Simulation summary

ThGa2 (space group P6/mmm), -0.75% biaxial strain in the (0001) plane | r²SCAN | density of states within about 0.2 eV of the Fermi level: 0.246 states/eV per atom | mean Fermi velocity: 5.056 10⁵ m/s | energy relative to the unstrained cell: 1.412 meV/atom | mean in-plane stress, positive in tension: -1.425 GPa
Hf3V2 (space group P3m1) | GGA-PBEsol (remark: doubtful) | density of states within about 0.2 eV of the Fermi level: 1.112 states/eV per atom | largest spin moment on one atom: 1.095 μB
TaNiSi4 (space group F222) | LDA | density of states within about 0.2 eV of the Fermi level: 0.666 states/eV per atom
CuSnO2 (space group P4mm) | GGA-PBE | density of states within about 0.2 eV of the Fermi level: 0.424 states/eV per atom | mean Fermi velocity: 3.350 10⁵ m/s
C15 HfZn2 (space group Fd-3m) | r²SCAN | density of states within about 0.2 eV of the Fermi level: 1.087 states/eV per atom | shear modulus (Hill average): 67.50 GPa | Young's modulus (Hill average): 171.1 GPa | elastic constant C11: 211.0 GPa | elastic constant C12: 78.38 GPa | elastic constant C44: 68.30 GPa
RhCo (space group R-3m), biaxially strained by -3% in the (11-20) plane | GGA-PBEsol | density of states within about 0.2 eV of the Fermi level: 1.261 states/eV per atom | mean Fermi velocity: 3.569 10⁵ m/s | spin polarisation near the Fermi level: -12.59 % | largest spin moment on one atom: 1.584 μB | mean in-plane stress, positive in tension: -17.14 GPa
MgSc7 (space group P-6m2) | LAK | density of states within about 0.2 eV of the Fermi level: 1.740 states/eV per atom
TiNbN2 (space group C2/m), uniaxial [010] strain of -0.75% | rSCAN | density of states within about 0.2 eV of the Fermi level: 0.413 states/eV per atom | energy relative to the unstrained cell: 0.789 meV/atom | uniaxial stress, positive in tension: -2.809 GPa
VWSi4 (space group Cmmm), uniaxial [100] strain of +1% | GGA-PBE | density of states within about 0.2 eV of the Fermi level: 0.327 states/eV per atom
AuAlI4 (space group R-3m), 0.5 GPa | PBE+D3 | density of states within about 0.2 eV of the Fermi level: 0.918 states/eV per atom
MnFe2 (space group Cmmm), +1.5% biaxial strain in the (001) plane | MS2 | density of states within about 0.2 eV of the Fermi level: 0.707 states/eV per atom | spin polarisation near the Fermi level: 26.39 % | largest spin moment on one atom: 2.475 μB
half-Heusler MnAuSb | GGA-PBEsol (remark: not the ground state) | density of states within about 0.2 eV of the Fermi level: 0.469 states/eV per atom | mean Fermi velocity: 4.544 10⁵ m/s | spin polarisation near the Fermi level: -33.83 % | largest spin moment on one atom: 4.125 μB [experimental value: ordered moment = 4.2 μB (for Mn)]
WVS4 (space group P-6m2), +1% biaxial strain in the (0001) plane | PBE+D3(BJ) | density of states within about 0.2 eV of the Fermi level: 0.299 states/eV per atom | spin polarisation near the Fermi level: -45.30 % | largest spin moment on one atom: 0.645 μB
CdAl2 (space group P-3m1) | GGA-PBE | density of states within about 0.2 eV of the Fermi level: 0.342 states/eV per atom | mean Fermi velocity: 12.19 10⁵ m/s
AgPb3 (space group Pm-3m) | r2SCAN+D3(BJ) (remark: doubtful: the k-mesh, or the interpolation on it, may be too coarse) | density of states within about 0.2 eV of the Fermi level: 0.504 states/eV per atom | mean Fermi velocity: 6.991 10⁵ m/s
Cu2CdSnO4 (space group P-3m1), shear strain of +1.2% between the [1-100] and [11-20] directions | GGA-PBEsol | density of states within about 0.2 eV of the Fermi level: 0.426 states/eV per atom | spin polarisation near the Fermi level: -37.40 % | largest spin moment on one atom: 0.179 μB | energy relative to the unstrained cell: 0.232 meV/atom | shear stress: 0.414 GPa
Au4VO4 (space group I-42m) | GGA-PBE | density of states within about 0.2 eV of the Fermi level: 0.356 states/eV per atom
TiWCN (space group R3m), 12 GPa | GGA-PBE | density of states within about 0.2 eV of the Fermi level: 0.328 states/eV per atom | mean Fermi velocity: 6.365 10⁵ m/s
CoNi2Cu (space group P2/m), uniaxial [010] strain of -1.6% | GGA-PBE | density of states within about 0.2 eV of the Fermi level: 1.267 states/eV per atom | mean Fermi velocity: 2.468 10⁵ m/s | spin polarisation near the Fermi level: -71.08 % | largest spin moment on one atom: 1.671 μB
AuAg2In3 (space group Amm2), +2% uniaxial deformation along [100], cell otherwise fixed | LDA | density of states within about 0.2 eV of the Fermi level: 0.296 states/eV per atom | energy relative to the unstrained cell: 3.704 meV/atom | uniaxial stress, positive in tension: 3.036 GPa
BaGe (space group Cmcm), constrained to the BaPb lattice | revPBE | density of states within about 0.2 eV of the Fermi level: 0.328 states/eV per atom | mean Fermi velocity: 4.693 10⁵ m/s
HgSnSTe (space group Amm2) | MS2 | density of states within about 0.2 eV of the Fermi level: 0.275 states/eV per atom | mean Fermi velocity: 7.519 10⁵ m/s
WReS4 (space group P-6m2), constrained to the WReSe4 lattice | rev-vdW-DF2 | density of states within about 0.2 eV of the Fermi level: 0.432 states/eV per atom
InB3N2P2 (space group P3m1), constrained to the GaB3N2P2 lattice | PBE+D3(BJ) | density of states within about 0.2 eV of the Fermi level: 0.162 states/eV per atom
Te (space group Pm-3m), -1% uniaxial strain along [110] | GGA-PBEsol | density of states within about 0.2 eV of the Fermi level: 0.571 states/eV per atom | mean Fermi velocity: 15.52 10⁵ m/s | energy relative to the unstrained cell: 0.031 meV/atom | uniaxial stress, positive in tension: -0.134 GPa
ordered Hf0.8Ti0.2C (space group Immm) | LAK | density of states within about 0.2 eV of the Fermi level: 0.112 states/eV per atom
Ta3NbC4 (space group P4/mmm) | LAK | density of states within about 0.2 eV of the Fermi level: 0.311 states/eV per atom
RuNiGe2 (space group P2_1), (010) in-plane biaxial strain of -2.4%, no out-of-plane cell relaxation | GGA-PBEsol (remark: doubtful) | density of states within about 0.2 eV of the Fermi level: 0.175 states/eV per atom
NiPd (space group P-6m2) | LAK | density of states within about 0.2 eV of the Fermi level: 1.021 states/eV per atom | mean Fermi velocity: 3.032 10⁵ m/s | spin polarisation near the Fermi level: -76.37 % | largest spin moment on one atom: 1.025 μB
Pd4SiGe (space group P-6m2), at 3 GPa | GGA-PBE | density of states within about 0.2 eV of the Fermi level: 0.468 states/eV per atom
ordered Si1.5Ge0.5Pb (space group F222), constrained to the Si3GeSn2 lattice | GGA-PBE | density of states within about 0.2 eV of the Fermi level: 0.445 states/eV per atom
HfTa3 (space group P-6m2) | GGA-PBEsol | density of states within about 0.2 eV of the Fermi level: 1.338 states/eV per atom | mean Fermi velocity: 3.653 10⁵ m/s